Computed values

When the (11-20) surface of SrCaCu2As2 (P-3m1) (8.3 Å film) is calculated with AM05, the E_vac − E_VBM is 3.30 eV. When Cs2KInBr4 (I4/mmm, No. 139) is calculated with r2SCAN, the hole effective mass m_h* harmonically averaged over directions is 0.641 mₑ, the G_H is 5.87 GPa, the E_Hill is 15.48 GPa, the elastic stiffness coefficient c11 is 33.73 GPa, the elastic stiffness coefficient c12 is 4.55 GPa and the elastic stiffness coefficient c13 is 4.33 GPa. When a neutral Zr-on-Rh antisite in ZrRhPdAl (I-4m2) (32-atom cell, from the pure elements) is calculated with PBEsol, the E_form is 2.31 eV. We ran PBEsol on the (001) surface of CaIr4Si2 (P42/mnm) (5.7 Å film) and found that its surface formation energy is 2.36 J/m2. We ran PBEsol on the (1 1 0) surface of Heusler MnFe2Al (d_slab = 6.0 Å) (remark: not the ground state) and found that its WF is 4.87 eV. When a neutral O vacancy (V_O) (next to 1 Ge and 2 Hf) in Hf2TiGeO8 (P2/m, No. 10) (24-site supercell) is calculated with WC, the calculated largest spacing between adjacent energy levels near the Fermi level is 1.188 eV and the calculated gap between the highest occupied and lowest unoccupied levels is 1.188 eV. When RhSb3S8 (R-3m) is calculated with SevenNet-0 (machine-learned potential) (remark: doubtful: it includes the strain energy of another functional's geometry), the formation energy is -0.19 eV per atom. We ran r2SCAN on TlCuTiTe3 (P-1, No. 2) and found that its cell parameter a is 4.001 Å, its unit-cell edge length b is 8.614 Å and its cell parameter along the c axis is 10.55 Å. When phosphorus (P) (Amm2, No. 38) is calculated with HSE12, the calculated largest spacing between adjacent energy levels near the Fermi level is 1.753 eV and the calculated gap between the highest occupied and lowest unoccupied levels is 1.753 eV. Experiment gives P (black phosphorus (orthorhombic layered), Cmce) a band gap of 0.29 eV (2 K, photoluminescence). When LuPtAl (Pnma, No. 62) is calculated with r2SCAN, the cell parameter a is 6.729 Å, the unit-cell edge length b is 4.353 Å and the cell parameter along the c axis is 7.662 Å. When the (1 0 1) surface of PtPd2Al (I4/mcm, No. 140) (d_slab = 6.7 Å) is calculated with r2SCAN, the mean nearest-neighbor separation is 2.534 Å, the height difference between the highest and lowest nuclei in the film is 4.827 Å and the closest atom–atom distance is 2.506 Å. When the (0 1 0) surface of LiCaGaN2 (P21/c, No. 14) (d_slab = 13.8 Å) is calculated with MS1 (remark: doubtful: it includes the strain energy of another functional's geometry), the surface formation energy is 1.32 J/m2. We ran HSE06 on La2Pd3AuAs4 (C222) and found that its D(E) averaged from about 0.4 eV below to about 0.4 eV above E_F is 0.286 states/eV per atom. We ran r2SCAN on the (11-20) surface of cesium hexafluoroplatinate(IV) (Cs2PtF6) (P-3m1, No. 164) (d_slab = 12.4 Å) and found that its E_vac − E_VBM is 6.40 eV. When the (1 0 0) surface of TaRuCu2 (I4/mmm, No. 139) (d_slab = 5.4 Å) is calculated with PET-MAD-S 1.6 (machine-learned potential), the surface formation energy is 2.76 J/m2. When a neutral Ba vacancy (V_Ba) in Ba3MgLa3Se8 (R-3m, No. 166) (relative to the pure elements, supercell of 30 atoms) is calculated with HSE06 (remark: doubtful: it includes the strain energy of another functional's geometry), the E_form is 2.30 eV. We ran PBEsol on beta-magnesium molybdate and found that its median photon energy hν for optical transitions is 7.275 eV. We ran HSE06 on a neutral Rh vacancy in SrMgRh2Ge2 (P4mm) (24-atom cell, from the pure elements) (remark: doubtful: it includes the strain energy of another functional's geometry) and found that its E_form is 2.36 eV. We ran HSE06 on the (10-10) surface of Au2Cu3In (P-62m) (4.2 Å film) (remark: doubtful) and found that its WF is 4.57 eV. When La6IrNi (P-1, No. 2) is calculated with PBEsol, the cell parameter a is 6.796 Å, the unit-cell edge length b is 6.793 Å, the cell parameter along the c axis is 7.638 Å, the ρ_calc is 6.872 g/cm³, the mean nearest-neighbor separation is 2.794 Å and the Ni–neighbour distance averaged over the 6 closest atoms is 2.790 Å. When HfTiPd2Cu2Al2 (P-4m2, No. 115) is calculated with SCAN+rVV10, the volume per atom is 14.5 Å³ per atom. We ran HSE06 on GaAlB2N4 (P3m1, No. 156) and found that its calculated largest spacing between adjacent energy levels near the Fermi level is 4.316 eV and its calculated gap between the highest occupied and lowest unoccupied levels is 4.316 eV. When GaAl3PSb3 (Amm2) is calculated with HSE06, the calculated largest spacing between adjacent energy levels near the Fermi level is 0.915 eV and the calculated gap between the highest occupied and lowest unoccupied levels is 0.915 eV. When a neutral Se vacancy (V_Se) (site 4 of 4) in Pb5Sn2Se7 (Immm, No. 71) (relative to the pure elements, supercell of 28 atoms) is calculated with HSE06 (remark: doubtful: it includes the strain energy of another functional's geometry), the E_form is 2.44 eV. When the (0 0 1) surface of AgIn4 (I4/m, No. 87) (d_slab = 9.8 Å) is calculated with r2SCAN+SOC (remark: doubtful: the cells may differ in a second way, such as a distortion that only some of them made, so their differences needn't come from the stated change), the D(E) averaged from about 0.2 eV below to about 0.2 eV above E_F is 0.366 states/eV per atom. We ran MVS on the (0 1 0) surface of Rb2Cu2ZrS4 (C2/m, No. 12) (d_slab = 5.7 Å) and found that its calculated minimum direct band gap is 0.951 eV. We ran HSE06 on the (11-20) surface of Fe3Co2Ni (P3m1, No. 156) (d_slab = 7.3 Å) (remark: not the ground state; doubtful: the cells may be in different spin or electronic states, so their differences needn't come from the stated change) and found that its D(E) averaged from about 0.2 eV below to about 0.2 eV above E_F is 0.236 states/eV per atom and its spin polarisation of the electronic states near the Fermi level is 0.72 %. We ran N12 on Y3NiIn3Si2 (P31m) and found that its D(E) averaged from about 0.4 eV below to about 0.4 eV above E_F is 0.485 states/eV per atom. We ran PBEsol on Ti4Mo2CoNi (I4/mmm, No. 139) and found that its volume per atom is 14.1 Å³ per atom. When Ca2Au3Zn6 (P-62m) is calculated with vdW-DF3-opt1 (remark: doubtful: it includes the strain energy of another functional's geometry), the formation energy is -0.41 eV per atom. We ran PBEsol on a neutral Ir-on-La antisite (Ir_La) in LaIrAl6 (P4/mmm, No. 123) (relative to the pure elements, supercell of 32 atoms) and found that its E_form is 4.30 eV. When TiTaAl4 (Cmcm, No. 63) is calculated with PBEsol, the formation energy is -0.35 eV per atom.